DFT results

DFT (r2SCAN) gives TiC (P-6m2) a volume of 10.8 Å³/atom. In the lab, TiC (Fm-3m) shows a volume of 10.13 Å³/atom (diffraction).

DFT (LDA) predicts that beta1-Cu3Al (Fm-3m) (+2% biaxial strain in the (111) plane) has a volume of 11.8 Å³/atom.

PET-OMat-S (machine-learned potential) gives PtPd2 (Cmcm) a volume of 15.3 Å³/atom.

hybrid DFT (HSE06) gives AgCl$_6$Ta (R$\bar{3}$) (under 0.5 GPa) a volume of 25.8 Å³/atom.

DFT-PBEsol gives CoNiZr$_4$ (I422) a volume of 17.6 Å³/atom.

N12 predicts that CdS$_2$Sn (C2/m) has a volume of 21.9 Å³/atom.

DFT (r2SCAN) predicts that O$_3$SiSr (Pm$\bar{3}$m) (uniaxially strained by +1.5% along [110]) has a volume of 9.9 Å³/atom. Experiment gives unstrained O3SiSr (C2/c) a volume of 14.87 Å³/atom (293 K, diffraction).

DFT (r2SCAN) gives InS$_4$SbZn (Imma) a volume of 22.6 Å³/atom.

DFT (LDA) predicts that CaSiN2 (I-42d) has a volume of 11.6 Å³/atom. Measurements on CaSiN2 (Pbca) find a volume of 12.11 Å³/atom (150 K, diffraction).

rVV10 predicts that Ge$_6$S$_5$Se (Cm) (remark: doubtful: it relaxed to a cell whose proportions differ from the given one's by over 8%) has a volume of 23.2 Å³/atom.

DFT-PBEsol gives Ba$_3$F$_3$N (Pm$\bar{3}$m) a volume of 23.2 Å³/atom.

DFT (r2SCAN) predicts that Ge$_4$S$_2$SeTe (Cm) (under 2 GPa) has a volume of 22.3 Å³/atom.

DFT (r2SCAN) predicts that Al$_3$MoNbTi$_3$ (P4mm) has a volume of 16.2 Å³/atom.

r²SCAN+rVV10 gives C2HgN2 (I-42d) (at 0.5 GPa) a volume of 18.9 Å³/atom. In experiments on C2HgN2 (I-42d) at ambient pressure, the volume is 20.64 Å³/atom (diffraction).

hybrid DFT (HSE06) gives GaSe$_2$Y (R$\bar{3}$m) a volume of 26.6 Å³/atom.

SevenNet-l3i5 (machine-learned potential) gives Be5Pt (F-43m) a volume of 8.9 Å³/atom.

DFT-PBEsol gives Sb$_2$Se$_2$Sn$_2$Te$_3$ (Cm) a volume of 30.4 Å³/atom.

TPSSh predicts that KAgTe (P4/nmm) has a volume of 30.9 Å³/atom.

DFT-PBEsol gives Cd$_2$Te$_5$Zn$_3$ (R3m) a volume of 30.4 Å³/atom.

sX-LDA predicts that SbSe (P-3m1) has a volume of 26.1 Å³/atom.

rSCAN predicts that Cd$_2$MgSn (P4/mmm) has a volume of 22.6 Å³/atom.

r²SCAN+D3(BJ) predicts that BaLiNaO$_4$Sn (I$\bar{4}$) has a volume of 14.6 Å³/atom.

DFT-PBEsol predicts that Co$_3$FeMg$_2$Sc$_6$ (I4mm) has a volume of 17.3 Å³/atom.

DFT-PBEsol predicts that CaSe$_2$Sn (P4/mmm) has a volume of 25.9 Å³/atom.

vdW-DF3-opt1 predicts that Ag$_5$Hf (P4/mmm) has a volume of 17.4 Å³/atom.

DFT-PBEsol gives In3GaAlP5 (Cm, no. 8) (at 4 GPa) a volume of 22.1 Å³/atom.

GFN1-xTB (tight binding) predicts that Al$_3$As$_3$GaSb (R3m) has a volume of 23.3 Å³/atom.

PET-OMAD-S (machine-learned potential) gives CdO (P6$_3$/mmc) a volume of 15.2 Å³/atom. Measurements on CdO (Fm-3m) find a volume of 12.95 Å³/atom (diffraction).

MS1 gives ScSi$_4$TaZr$_4$ (P4/m) a volume of 18.2 Å³/atom.

DFT (r2SCAN) predicts that rocksalt SbY has a volume of 29.9 Å³/atom. When SbY (Fm-3m) is measured, the volume is 29.28 Å³/atom (diffraction).

vdW-DF3-opt2 predicts that MoSi2-type PdTi$_2$ (ε$_{biax}$ = -1.5% in the (110) plane) has a volume of 15.5 Å³/atom. In experiments on unstrained PdTi2 (I4/mmm), the volume is 16.00 Å³/atom (diffraction).

SOGGA gives AlPdRhZn (P4mm) (uniaxially strained by -1.5% along [110]) a volume of 13.3 Å³/atom.